Computed values

Compound; Symmetry; System; Functional; Remark; Result; experimental value
Ag2ZnSiSe2Te2; C2; -2% uniaxial strain along [100]; PET-MAD-S 1.6 (machine-learned potential); -; "energy relative to the unstrained cell 1.451 meV/atom; uniaxial stress, positive in tension -0.861 GPa"; -
1T-titanium diselenide; -; optimized at 4 GPa from an initial P-3c1 cell; PET-OMat-S (machine-learned potential); doubtful: it includes the strain energy of another functional's geometry; enthalpy relative to the R-3m structure -56.06 meV/atom; -
Mo₃S₅Se; R3; -; rev-vdW-DF2; -; volume 18.6 Å³ per atom; -
ordered CoPTe₀.₆₂₅Se₀.₃₇₅; P1; (001) in-plane biaxial strain of -3%, no out-of-plane cell relaxation; GW (G₀W₀@PBEsol); -; computed band gap 0.82 eV; -
FeCo2Ni; I-4m2; -0.8% biaxial strain in the (001) plane; r²SCAN; -; magnetic moment 1.75 μB per atom; -
W₈Pt; I4/mmm; -; LAK; -; density of states within about 0.2 eV of the Fermi level 0.685 states/eV per atom; -
LuSc₃C₃; Cc; -; HSE; -; computed band gap 1.03 eV; -
ordered In₀.₂₅Ga₀.₃₇₅Al₀.₃₇₅As; P3m1; P3m1 atomic arrangement with 40% mixed pairs; GGA-PBEsol; -; energy relative to the P3m1 order with 20% unlike pairs 0.035 meV/atom; -
HfFe₄Al₈; I4/mmm; under 2.5 GPa; DFT-LDA; -; "density of states within about 0.4 eV of the Fermi level 0.569 states/eV per atom; spin polarisation near the Fermi level -8.13 %; largest spin moment on one atom 1.093 μB; magnetocrystalline anisotropy (positive for an easy axis) -0.125 meV/atom; magnetocrystalline anisotropy per volume (positive for an easy axis) -1.541 MJ/m³; orbital moment of the most magnetic element 0.028 μB"; -
chalcopyrite copper gallium sulfide; -; -; r²SCAN; -; volume 18.6 Å³ per atom; volume 18.72 Å³/atom (diffraction)
Nb₅Mn; P4/mmm; +1% [100] uniaxial strain; MS-B86bl; -; density of states within about 0.2 eV of the Fermi level 0.955 states/eV per atom; -
La₃Cu₃Sb₄; I-43d; -; HSE; -; "computed smallest direct gap 0.629 eV; median energy of the optical transitions 2.488 eV"; -